Simulation summary

Sn4S5Se3 [Pm] | r²SCAN+D3(BJ) | volume: 24.3 Å³/atom
SrAgSCl [P4/nmm], -1.2% uniaxial strain along [001] | r2SCAN | volume: 23.0 Å³/atom
L12 titanium trialuminide, ε_[110] = +1%, uniaxial | r2SCAN | volume: 15.6 Å³/atom
TiSnO4 [#51], superlattice, 2/2 stacking | PET-OMAD-S (machine-learned potential) | volume: 12.6 Å³/atom
WTiMo2C4 [#25] | SCAN+rVV10 | density of states within about 0.2 eV of the Fermi level: 0.492 states/eV per atom
aluminum nitride [#160] | LAK (remark: doubtful: it includes the strain energy of another functional's geometry) | energy relative to the wurtzite structure: 15.33 meV/atom
VAl2 [Cmmm] | HSE12s | lowest optical phonon at the zone centre (negative if imaginary): 221.8 cm⁻¹
TaWNb2P4 [#42], same cell size and shape as TaWMo2P4 | HSE06 | density of states within about 0.2 eV of the Fermi level: 0.237 states/eV per atom
strontium hexafluorogermanate [#225], biaxial ε∥ = -1.2%, (111) plane | PBEsol | volume: 18.4 Å³/atom
TiCo2In [Fm-3m], on the lattice of HfCo2In | r2SCAN (remark: doubtful) | lowest optical phonon at the zone centre (negative if imaginary): 156.7 cm⁻¹
MgHg2Se2Te [#44] | PBEsol | bulk modulus: 46 GPa
Sc2SbSe [P4/mmm] | r2SCAN (remark: without LO-TO splitting) | top optical phonon: 260 cm-1
β-beryllium oxide, 5 GPa | PBEsol (remark: without LO-TO splitting) | top optical phonon: 985 cm-1; vs measured: BeO (bromellite, P63mc) at ambient pressure: highest zone-centre phonon = 1097 cm⁻¹ (Raman)
TiRh7 [#225], biaxial ε∥ = +1%, (001) plane | PBEsol | density of states within about 0.2 eV of the Fermi level: 0.875 states/eV per atom | energy relative to the unstrained cell: 3.718 meV/atom | mean in-plane stress, positive in tension: 4.293 GPa
ZrPtGe2 [#129] | r²SCAN+rVV10 | density of states within about 0.2 eV of the Fermi level: 0.468 states/eV per atom
V6WO12 [#148] | r2SCAN | density of states within about 0.4 eV of the Fermi level: 0.295 states/eV per atom | spin polarisation near the Fermi level: 99.83 %
CsLiZnF6 [#149], +3% shear, axes [11-20] and [1-100] | MGGAC | density of states within about 0.2 eV of the Fermi level: 1.123 states/eV per atom
ruthenium [#225] | r2SCAN | lattice constant a: 3.790 Å | density: 12.34 g/cm³ | mean distance to the nearest neighbour: 2.680 Å | mean distance from Ru to its 12 nearest neighbours: 2.680 Å; vs measured: Ru (hcp, P63/mmc): density = 12.4 g/cm³ (293 K)
Ag2NiSnS4 [Fmm2] | LDA (remark: doubtful: it includes the strain energy of another functional's geometry) | energy of formation: -0.30 eV/atom
V2Fe [P-3m1], at 5 GPa | PBEsol | density of states within about 0.2 eV of the Fermi level: 0.575 states/eV per atom
Rb2Pt [Fm-3m] | LDA | lowest optical phonon at the zone centre (negative if imaginary): 74.73 cm⁻¹
Hf2SiAs3 [#115] | SCAN | energy of formation: -0.77 eV/atom
InGaAlSb3 [#25] | PBEsol | computed smallest direct gap: 0.195 eV
Mg2Si2PSbAs2 [#5] | SevenNet-l3i5 (machine-learned potential) | energy of formation: -0.25 eV/atom
LiGaGe [#216] | SevenNet-0 (machine-learned potential) | volume: 18.2 Å³/atom; vs measured: LiGaGe (P63mc): volume = 17.07 Å³/atom (diffraction)
KBi2NbO6 [C2/m] | r2SCAN | volume: 15.8 Å³/atom
Pb3S2Se [#71] | LDA | shear modulus (Hill average): 35.63 GPa | Young's modulus (Hill average): 89.90 GPa | Poisson's ratio (Hill average): 0.262 | longitudinal speed of sound in a polycrystal: 3.637 km/s | transverse speed of sound in a polycrystal: 2.066 km/s | elastic Debye temperature: 232.8 K
Pt3Cu [#139] | MGGAC | density of states within about 0.2 eV of the Fermi level: 1.166 states/eV per atom | mean Fermi velocity: 2.778 10⁵ m/s
KRhSe2 [#166] | PBEsol | elastic Debye temperature: 275.6 K
Cu2CdGeS2Te2 [#42] | SevenNet-l3i5 (machine-learned potential) | volume: 24.7 Å³/atom
Re2CoZn [#99], same cell size and shape as Mn2CoZn | PBEsol | computed band gap: 0.00 eV
Hf4Ta3WSi4 [#121] | PBEsol | density of states within about 0.4 eV of the Fermi level: 0.345 states/eV per atom | highest zone-centre vibration of the computed cell: 373.2 cm⁻¹